compound, space group, system, theory, result, experiment
MnSbS2Cl, Pnma, -, r2SCAN+rVV10, computed band gap 1.68 eV, -
Cu5KS4, P-4m2, -, r²SCAN, ΔEf -0.48 eV atom⁻¹, -
PrLi3Sb2, P-3m1, -, r2SCAN+rVV10, volume per atom 22.5 Å3/atom, -
Pd3Ba2O4Br2, I4/mmm, -, rev-vdW-DF2, computed band gap 0.00 eV, -
LiVO(PO4), Pnma, -, r²SCAN, crystal density 3.35 g/cm³; signed distance to the hull of all other phases (positive above) -34 meV atom⁻¹; cohesive energy 5.56 eV atom⁻¹, -
ScKBr4, P2_1/c, -, r²SCAN, magnetic moment per atom 0.00 Bohr magnetons per atom, -
CaFeSbBr7, P-1, -, r2SCAN+rVV10, ΔEf -1.11 eV atom⁻¹, -
SrCuTeF, P4/nmm, -, HSE06 with spin-orbit coupling, computed band gap 2.33 eV, -
MoCuCl5, C2/m, -, r2SCAN+rVV10, ΔEf -1.07 eV atom⁻¹, -
HgPtPd4Gd2, Pmmm, -, r²SCAN, maximum local magnetic moment 7.01 μB; magnetisation μ0M 0.00 T; spin polarization ratio at the Fermi energy (absolute value) 0.0 %; energy by which FM order is favored over the best competing order -5 meV per magnetic atom, -
LiMnP, P4/nmm, -, r²SCAN, crystal density 3.26 g/cm³; cohesive energy 3.49 eV atom⁻¹, "density = 3.05 g/cm³ (LiMnP type, measured density)"
CsAgS, Cmcm, -, r2SCAN+rVV10, ΔEf -0.81 eV atom⁻¹, -
Mn2LiAsO6, P1, element: Li, r2SCAN+U, energy above the convex hull with all lithium removed 107 meV atom⁻¹, -
ZrPbBa2O5, Imm2, -, HSE06, magnetic moment per atom 0.00 Bohr magnetons per atom, -
MnO(OH), Pnma, -, r2SCAN+rVV10, maximum local magnetic moment 3.20 μB; magnetisation μ0M 0.00 T; energy by which FM order is favored over the best competing order -65 meV per magnetic atom, -
NbSeCl3, P2/c, -, r2SCAN+rVV10, crystal density 3.73 g/cm³; signed distance to the hull of all other phases (positive above) -6 meV atom⁻¹; cohesive energy 4.08 eV atom⁻¹, -
Cr2CdTe4, Fd-3m, -, r2SCANh, crystal density 6.07 g/cm³, -
Mn2F5, P-1, -, r2SCAN+U+rVV10, magnetic moment per atom 0.00 Bohr magnetons per atom, -
La4ThP3S2, I4/mmm, -, "PBEsol, fully quasi-harmonic", average linear CTE at 300 K from full quasi-harmonic PBEsol calculations 8.0 ×10⁻⁶ K⁻¹, -
Bi3Ir5Zr5Sb2, Imm2, start: r²SCAN, GW (G0W0 from r2SCAN), computed band gap 1.32 eV, -
zircon-type LuPO4, I41/amd, -, PBE, magnetic moment per atom 0.00 Bohr magnetons per atom, -
Fe2K2F13, P-1, -, r²SCAN, ΔEf -2.20 eV atom⁻¹, -
RaS·8H2O, P2, -, r2SCAN+rVV10, volume per atom 9.2 Å3/atom, -
calcium tungstate (CaWO4), Cmcm, -, r²SCAN, crystal density 4.79 g/cm³; signed distance to the hull of all other phases (positive above) 77 meV atom⁻¹; cohesive energy 6.37 eV atom⁻¹, "CaWO4 (scheelite, I41/a): density = 6.11 g/cm³ (specific gravity of mineral)"
lenaite (silver iron sulfide), -, -, "r2SCAN linear response, Monte Carlo", Néel temperature from linear-response theory 860 K, -
NiMn3Fe4O12, R32, -, r2SCAN+U, maximum local magnetic moment 3.92 μB; magnetisation μ0M 0.00 T; energy by which FM order is favored over the best competing order -113 meV per magnetic atom, -
strontium hydroxyfluoride (Sr(OH)F), Pnma, -, r²SCAN, electronic dielectric permittivity εel (r2SCAN meta-GGA) 2.63, -
Bi4Mg3La2, P-3m1, -, PBE, ΔEf -0.58 eV atom⁻¹, -
ScUO3, Imma, -, r²SCAN, ΔEf -3.47 eV atom⁻¹, -
Co6ZrGe6, P6/mmm, -, PBE, volume per atom 13.3 Å3/atom, volume = 13.32 Å³/atom (diffraction)
CaBeC2O6, P-4, -, r²SCAN, modulus of rigidity (G) 13 GPa; Young modulus 35 GPa, -
As2Se2S, C2/m, -, HSE06, computed band gap 1.10 eV, "As2Se2S (amorphous): optical gap = 1.62 eV (298 K, glass; edge at 15% transmission, 0.178 cm thick (absorption about 8 cm-1), optical transmission)"